{"formula": "Sn2LiI5", "sg": "C2", "case": "uniaxially strained by +1% along [100]", "xc": "PET-OMAD-S+D3(BJ) (machine-learned potential)", "average volume per atom [Å³/atom]": 34.6}
{"formula": "Ru5Ge", "sg": "P2/m", "case": "+1% uniaxial strain along [010]", "xc": "SOGGA", "average volume per atom [Å³/atom]": 13.5}
{"formula": "MoPt", "sg": "Pmma", "case": "-1% uniaxial strain along [001]", "xc": "OFR2", "average volume per atom [Å³/atom]": 14.9}
{"formula": "2H-CrS2", "sg": "P63/mmc", "xc": "r2SCAN+rVV10", "average volume per atom [Å³/atom]": 16.4}
{"formula": "Co2NiFe3", "sg": "Cmmm", "xc": "EAM (force field)", "remark": "doubtful: it relaxed to a cell whose proportions differ from the given one's by over 8%", "average volume per atom [Å³/atom]": 11.4}
{"formula": "ordered Rb0.75K0.25I", "sg": "Cmmm", "xc": "DFT-PBEsol", "average volume per atom [Å³/atom]": 47.1}
{"formula": "NbInO4", "sg": "I41/a", "xc": "r2SCAN+rVV10", "average volume per atom [Å³/atom]": 11.4, "expt.": "NbInO4 (P2/c): volume = 11.96 Å³/atom (diffraction)"}
{"formula": "Au4Rb6BrCl", "sg": "I4/mmm", "xc": "PET-OMat-S (machine-learned potential)", "average volume per atom [Å³/atom]": 36.3}
{"formula": "In4As3Bi", "sg": "Amm2", "xc": "GFN1-xTB (tight binding)", "average volume per atom [Å³/atom]": 31.4}
{"formula": "InAlGaB2N5", "sg": "Cm", "xc": "DFT-PBEsol", "average volume per atom [Å³/atom]": 9.4}
{"formula": "Al3Ir3Zr2HfMg3", "sg": "Imm2", "xc": "DFT-r2SCAN", "average volume per atom [Å³/atom]": 16.5}
{"formula": "BaNa4As2", "sg": "R-3m", "xc": "AM05", "average volume per atom [Å³/atom]": 27.0}
{"formula": "BiRhLaO6", "sg": "P312", "xc": "r2SCAN+rVV10", "average volume per atom [Å³/atom]": 14.3}
{"formula": "HfCu2Br6", "sg": "R-3", "xc": "SevenNet-0 (machine-learned potential)", "average volume per atom [Å³/atom]": 30.5}
{"formula": "TiCaF6", "sg": "Fm-3m", "case": "uniaxially strained by -1% along [110]", "xc": "DFT-r2SCAN", "average volume per atom [Å³/atom]": 17.5, "expt.": "unstrained TiCaF6 (R-3m): volume = 16.99 Å³/atom (diffraction)"}
{"formula": "In2CdGeSbAs3", "sg": "Cm", "case": "uniaxially strained by -1.5% along [010]", "xc": "SevenNet-l3i5 (machine-learned potential)", "average volume per atom [Å³/atom]": 29.5}